Pd2Cs4Te3Se in Cmc2_1, Cm atomic arrangement with 50% mixed pairs by DFT (PBEsol) → hole effective mass (harmonic mean over directions) 1.683 m₀, Voigt–Reuss–Hill shear modulus 5.88 GPa, Hill-averaged Young's modulus 16.32 GPa, max. Γ phonon freq. (computed cell) 211.6 cm⁻¹, ΔE relative to the Pm configuration 2.186 meV per atom, Hill-averaged Poisson ratio 0.386
C18H12ClN3O3 in P-1, at 2 GPa by r2SCAN+D3(BJ) → lowest zone-centre optic mode frequency (negative when imaginary) 24.94 cm⁻¹
Ni2CuAl3 in P3m1 by EAM (force field) (remark: doubtful: it relaxed to a cell whose proportions differ from the given one's by over 8%) → Voigt–Reuss–Hill shear modulus 29.25 GPa, Hill-averaged Young's modulus 77.75 GPa, C11 116.5 GPa, C12 53.23 GPa, C13 50.35 GPa, C33 142.8 GPa
Eu (europium) in P6_3/mmc by WC → calculated energy band gap 0.00 eV; vs measured: Eu (phase not stated): band gap = 0 eV (metallic, no gap)
BeZnSe2 in Cm, +1.6% uniaxial strain along [010], other dimensions held by DFT (PBEsol) → me* 0.16 m₀
HgSnS2 in R-3m, 1.5 GPa by PET-MAD-S 1.6 (machine-learned potential) → average volume per atom 22.1 Å³ per atom
UGeS in I4/mmm by DFT (r2SCAN) (remark: doubtful) → heat of formation -1.24 eV per atom
InNbO4 in P2/c, +1.5% uniaxial strain along [010], other dimensions held by hybrid DFT (HSE06) → calculated smallest direct gap 4.867 eV, median of the optical transition energies 8.727 eV
CH3SnNO in Pnma by r2SCANh+SOC → calculated energy band gap 5.85 eV
Rh (rhodium) in Fm-3m by GFN1-xTB (tight binding) → average volume per atom 14.2 Å³ per atom; vs measured: volume = 13.75 Å³/atom (diffraction)
CoRuMo in P2_1/m by MACE-MPA-0 (machine-learned potential) (remark: without LO-TO splitting) → highest optical phonon frequency at Γ 191 cm⁻¹
Sb2S2Se in R3m by r2SCAN+D3(BJ) → lowest zone-centre optic mode frequency (negative when imaginary) 48.31 cm⁻¹
W3TaS7Te in P3m1 by r2SCAN+rVV10 → average DOS within approximately ±0.4 eV of the Fermi level 0.201 states/eV per atom
AuNaCaGeS4 in C2, -4.5% (010) biaxial strain, out-of-plane dimension fixed by GLLB-SC → hole effective mass (harmonic mean over directions) 0.936 m₀
Al4Se4TeS in Pmm2, +3% biaxial strain in the (100) plane, other dimensions held by DFT (r2SCAN) → me* 0.27 m₀
L12 ScIr3 in Pm-3m, at 2 GPa by DFT (r2SCAN) → average DOS within approximately ±0.2 eV of the Fermi level 0.969 states/eV per atom, average band velocity magnitude at EF 4.137 10⁵ m/s, Voigt–Reuss–Hill shear modulus 124.5 GPa, Hill-averaged Young's modulus 324.4 GPa, C11 366.1 GPa, C12 227.9 GPa
IrSr3C3P2N in Pm by mTASK → calculated energy band gap 0.62 eV
Fe3Co3Pd2 in Fmmm by SevenNet-l3i5 (machine-learned potential) (remark: without LO-TO splitting) → highest optical phonon frequency at Γ 273 cm⁻¹
Sn8Ni7Cu in P-3m1 by DFT (LDA) (remark: doubtful: it includes the strain energy of another functional's geometry) → heat of formation -0.29 eV per atom
WO3 (tungsten trioxide) in P-42_1m, uniaxially strained by -0.8% along [001] by optB88-vdW (remark: doubtful) → hole effective mass (harmonic mean over directions) 1.702 m₀
Sc2Hf2O7 in Fd-3m by SevenNet-l3i5 (machine-learned potential) → longitudinal wave speed cL in a polycrystal 6.333 km s⁻¹, transverse acoustic velocity vT in polycrystalline form 3.451 km s⁻¹, Debye temperature (elastic) 498.2 K
Cd2Co2AuRhTa2 in P-4m2, (110) biaxial strain, ε = +2% by PBEsol+DMFT → maximum long-time d-shell magnetic moment in the paramagnetic phase 0.762 μ_B, largest instantaneous d-shell magnetic moment 1.546 μ_B, quasiparticle mass enhancement 1/Z 1.796
In3AuNi in P2/m by DFT (PBEsol) → heat of formation -0.16 eV per atom
Cu6Hf2TiAs6 in P-31m by PET-MAD-S 1.6 (machine-learned potential) (remark: without LO-TO splitting) → highest optical phonon frequency at Γ 254 cm⁻¹
Ni3Co5Pt2 in P3m1 by SevenNet-0 (machine-learned potential) → average volume per atom 12.0 Å³ per atom
AlGa4InP6 in Pmm2, uniaxially strained by +3% along [001] by WC → calculated smallest direct gap 1.377 eV
GaAlPt2NiTi in Pmm2, Pmm2 atomic arrangement with 0% mixed pairs by r2SCAN+rVV10 → average DOS within approximately ±0.4 eV of the Fermi level 0.635 states/eV per atom
CrHfN in P4/nmm by DFT (r2SCAN) → heat of formation -1.14 eV per atom
PtLi7 in Fm-3m, +2% biaxial strain in the (001) plane by MS-B86bl → calculated energy band gap 0.00 eV
Cr2CoSe4 in C2/m, +3% (001) biaxial strain, out-of-plane dimension fixed by hybrid DFT (HSE06) → average DOS within approximately ±0.2 eV of the Fermi level 0.217 states/eV per atom, spin polarisation of the electronic states near the Fermi level 82.43 %, maximum site-projected spin moment 3.185 μ_B
Ni2Pd in P-3m1 by DFT (LDA) (remark: doubtful) → MAE per atom (> 0 for easy axis) 0.097 meV per atom, magnetocrystalline anisotropy energy per unit volume (positive values favor an easy axis) 1.298 MJ/m³
Ni3IrTi4 in R-3m, +1.6% (0001) biaxial strain, out-of-plane dimension fixed by DFT (r2SCAN) → mean nearest-neighbor separation 2.582 Å, minimum distance from Ir to its nearest neighbors 2.678 Å, longest Ir–neighbour distance in the first coordination sphere 2.969 Å